Calculated properties

Sn3Ba2O8 in C2/m, under biaxial strain of +1.5% in the (001) plane; HISS; volume: 16.1 Å³ per atom
zinc metasilicate (ZnSiO3) in Ibam; MACE-MPA-0 (machine-learned potential); volume: 14.5 Å³ per atom [measured: ZnSiO3 (C2/c): volume = 11.05 Å³/atom (diffraction)]
Si5C3Ge2 in I-4m2, under biaxial strain of -1.6% in the (001) plane; DFT-PBEsol; volume: 13.5 Å³ per atom
Al2CuNaO4 in R-3m, 2/2 SL; GAM; volume: 9.8 Å³ per atom
LiNbOsSi in F-43m; SCAN; volume: 13.6 Å³ per atom
RhScLiSb in F-43m; mBEEF; volume: 16.2 Å³ per atom
WAl6O12 in R-3; HISS; volume: 8.9 Å³ per atom
tellurobismuthite (bismuth telluride), at a pressure of 1.5 GPa; GFN1-xTB (tight binding); volume: 29.6 Å³ per atom [measured: Bi2Te3 (R-3m) at ambient pressure: volume = 33.87 Å³/atom (diffraction)]
Cd2InZnSr in C2; hybrid DFT (HSE06); volume: 25.7 Å³ per atom
rubidium chloride (RbCl) in P63/mmc; DFT (LDA); volume: 32.2 Å³ per atom [measured: RbCl (Fm-3m): volume = 35.63 Å³/atom (diffraction)]
sodium cyanide (NaCN) in Cc; DFT-PBEsol; volume: 16.2 Å³ per atom
gold(III) phosphate (AuPO4) in I-4; DFT (LDA); volume: 12.0 Å³ per atom